DFT results

tetragonal V-Pd-Pt compound VPd2Pt in P4/mmm, -2.4% biaxial strain parallel to (100) by rSCAN => net magnetization 0.34 μB per atom
monoclinic Ag2HgGeS3Te in Cm, +3% biaxial strain parallel to (001) by r2SCAN0 (remark: doubtful) => calculated band gap 1.63 eV
orthorhombic V-W compound VW in Cmmm by SOGGA11 => mean density of states in a window of roughly ±0.2 eV centred on EF 1.031 states/eV per atom, Fermi velocity averaged over the Fermi surface 4.420 10⁵ m/s
tetragonal Pd-Co-Ni compound Pd10CoNi in I4/mmm by PET-OMat-S (machine-learned potential) => frequency of the lowest Γ-point optical mode (negative values denote imaginary frequencies) 71.12 cm^-1
triclinic ZnInGaTe3S in P1 by DFT-r2SCAN (remark: doubtful) => orientationally averaged effective hole mass (harmonic average) 0.315 m0
tetragonal YZnAsO in P4/nmm, same cell size and shape as YZnPO by DFT-HSE06 => calculated lowest direct bandgap 1.887 eV; vs lab value: unstrained YZnAsO (P4/nmm): band gap 1.9 eV (optical)
BaNbP2O8 in C2/m, +2.25% uniaxial strain along [100], other dimensions held by r2SCAN+rVV10 (remark: doubtful: a missing or small moment may come from starting with too little spin, or none) => mean density of states in a window of roughly ±0.4 eV centred on EF 0.433 states/eV per atom
tetragonal Cs2GeCl5Br in I4mm, ε_[110] = +0.8%, uniaxial by DFT-HSE06 => a-axis length 7.560 Å, lattice parameter c 10.46 Å, theoretical density 3.311 g/cm^3, avg. NN distance rNN 2.645 Å, d_min(Br–first shell) 2.485 Å, maximum distance from Br to its first-shell neighbors 2.485 Å
La2InCd in P4/mmm by DFT-HSE06 => atomic volume 31.0 Å³/atom
triclinic Sn2Ge2Te7Se in P1 by DFT-PBEsol => ΔEf -0.03 eV/atom
monoclinic Ni-Pd-Ag compound Ni3PdAg in C2/c by DFT-HSE06 (remark: doubtful: the cell isn't fully relaxed) => net magnetization 0.59 μB per atom
monoclinic MoSbAs in C2/m by PET-MAD-S 1.6 (machine-learned potential) => frequency of the lowest Γ-point optical mode (negative values denote imaginary frequencies) 103.7 cm^-1
tetragonal GeS2 (germanium disulfide) in I-42d, +1.5% biaxial strain parallel to (001) by PET-OMat-S (machine-learned potential) => atomic volume 25.9 Å³/atom; vs lab value: unstrained GeS2 (I-42d): volume 22.88 Å³/atom (diffraction)
ZnCd2HgSe4 in Pmm2 by DFT-r2SCAN (remark: without LO-TO splitting) => highest-frequency Γ mode without LO–TO splitting 204 cm^-1
Ge2Si in Imma by DFT (LDA) (remark: doubtful: it includes the strain energy of another functional's geometry) => ΔEf 0.01 eV/atom
Ta2V2GeSi in P4mm by DFT (LDA) (remark: doubtful: it includes the strain energy of another functional's geometry) => ΔEf -0.50 eV/atom
trigonal Pd-In-Sn compound Pd9InSn2 in P-3m1 by revTPSS (remark: doubtful: it includes the strain energy of another functional's geometry) => ΔEf -0.56 eV/atom
orthorhombic tungsten phosphide, ε_[100] = +1%, uniaxial by MACE-MPA-0 (machine-learned potential) => energy relative to the unstrained structure 1.214 meV per atom, uniaxial tensile stress (negative in compression) 2.725 GPa
cubic Ba-Pt-Cd compound BaPt4Cd in F-43m, +2% biaxial strain parallel to (001) by r2SCAN+SOC => mean density of states in a window of roughly ±0.2 eV centred on EF 0.755 states/eV per atom, energy relative to the unstrained structure 7.083 meV per atom, direction-averaged in-plane stress σip (positive for tension) 2.689 GPa
monoclinic magnesium zinc selenide (MgZn3Se4) in Pm by MACE-MPA-0 (machine-learned potential) => B0 53 GPa
hexagonal Au-Zn compound AuZn5 in P-62m, at 7.5 gigapascals by r2SCAN+SOC => atomic volume 13.7 Å³/atom
rhombohedral Ge4TeSe3 in R3m by PET-OMAD-S (machine-learned potential) => ΔEf -0.19 eV/atom
monoclinic B3AlP3Sb in Cm by SevenNet-l3i5 (machine-learned potential) (remark: without LO-TO splitting) => highest-frequency Γ mode without LO–TO splitting 800 cm^-1
tetragonal Ta-Pd compound Ta2Pd in P4/nmm by PET-OMAD-S (machine-learned potential) => Hill shear modulus 56.80 GPa, Young's modulus (Voigt–Reuss–Hill average) 155.3 GPa, elastic constant C11 240.2 GPa, elastic constant C12 198.8 GPa, elastic constant C13 157.9 GPa, elastic constant C33 251.9 GPa
monoclinic Ag2ZnSiS4 in Pc, +3% biaxial strain parallel to (010) by DFT-r2SCAN => atomic volume 21.4 Å³/atom
tetragonal BaSrCu2S2F2 in P4mm, shear strain of +2.4% between the [110] and [001] directions by DFT-r2SCAN => avg. NN distance rNN 2.446 Å, d_min(Ba–first shell) 2.601 Å, maximum distance from Ba to its first-shell neighbors 2.627 Å
tetragonal HfSiO4 (hafnium silicate) in P-42_1m by DFT-HSE06 => calculated band gap 4.82 eV; vs lab value: HfSiO4 (amorphous): band gap 6.0 eV
rhombohedral NaBiSeTe in R3m by revPBE0 => calculated lowest direct bandgap 2.722 eV
Cr2NiPtN in P4/mmm by DFT (LDA) (remark: doubtful: it includes the strain energy of another functional's geometry) => energy of mixing ΔE_mix (reference states: Ni3PtN and Cr3PtN, both in space group Pm-3m) 121.0 meV per atom
orthorhombic Ba-La-Zn compound BaLa2Zn2 in Cmmm, same cell size and shape as BaCa2Zn2 by DFT-HSE06 => calculated band gap 0.00 eV
cubic Sc-Pd-Cu compound ScPdCu4 in F-43m by DFT-PBEsol => atomic volume 13.2 Å³/atom
tetragonal silver cadmium indium sulfide (AgCd2InS4) in I-42m, -4.5% biaxial strain parallel to (001) by DFT (LDA) => frequency of the lowest Γ-point optical mode (negative values denote imaginary frequencies) 38.18 cm^-1